We ran SevenNet-0+D3(BJ) (machine-learned potential) on silica (SiO2) in No. 5 ((010) biaxial strain, ε = -0.8%) (remark: without LO-TO splitting) and found that its highest Γ-point phonon frequency is 1170 cm-1. When unstrained SiO2 (P42/mnm) is measured, the highest zone-centre phonon is 966.2 cm⁻¹ (Raman).
We ran SevenNet-l3i5 (machine-learned potential) on copper gallium sulfide (CuGaS2) in No. 194 (remark: without LO-TO splitting) and found that its highest Γ-point phonon frequency is 431 cm-1. In the lab, CuGaS2 (chalcopyrite, I-42d) shows a highest zone-centre phonon of 372 cm⁻¹ (Raman spectroscopy).
When SrW2O6 in C2/m is calculated with PBEsol (remark: without LO-TO splitting), the highest Γ-point phonon frequency is 763 cm-1.
We ran PBEsol on the Ti-Al compound Ti5Al2 in No. 12 (pressurized to 6 GPa) (remark: without LO-TO splitting) and found that its highest Γ-point phonon frequency is 348 cm-1.
We ran HSE06 on the Mn-Al-Sn compound MnAlSn in No. 107 (remark: without LO-TO splitting) and found that its highest Γ-point phonon frequency is 387 cm-1.
When the Ni-Cu-Ag compound NiCuAg3 in No. 8 is calculated with EAM (force field) (remark: without LO-TO splitting), the highest Γ-point phonon frequency is 188 cm-1.
When AuIn3P2Te2 in P-4m2 is calculated with LDA (remark: without LO-TO splitting), the highest Γ-point phonon frequency is 302 cm-1.
We ran vdW-DF2 on In4BiSb3 (indium bismuth antimonide) in No. 215 (+2.4% [001] uniaxial strain) (remark: without LO-TO splitting) and found that its highest Γ-point phonon frequency is 138 cm-1.
When CsRbThPbS4 in P2/m is calculated with MACE-MPA-0 (machine-learned potential) (remark: without LO-TO splitting), the highest Γ-point phonon frequency is 269 cm-1.
When Ga4Al3PAs6 in R3m is calculated with PBEsol (remark: without LO-TO splitting), the highest Γ-point phonon frequency is 403 cm-1.
We ran r2SCAN on BeCN2 in No. 122 (pressurized to 3 GPa) (remark: without LO-TO splitting) and found that its highest Γ-point phonon frequency is 2215 cm-1.
We ran r2SCAN on Mg2CdHgSe4 in Pm (remark: without LO-TO splitting) and found that its highest Γ-point phonon frequency is 297 cm-1.
When GaAl2NP2 in No. 44 is calculated with r2SCAN (remark: without LO-TO splitting), the highest Γ-point phonon frequency is 709 cm-1.
When Ag3ZnAl6 in P-3m1 is calculated with SevenNet-l3i5 (machine-learned potential) (remark: without LO-TO splitting), the highest Γ-point phonon frequency is 280 cm-1.
We ran LDA on HfTa3CN3 in No. 221 (remark: without LO-TO splitting) and found that its highest Γ-point phonon frequency is 602 cm-1.
We ran SG4 on V2MoRh in Fm-3m (remark: without LO-TO splitting) and found that its highest Γ-point phonon frequency is 238 cm-1.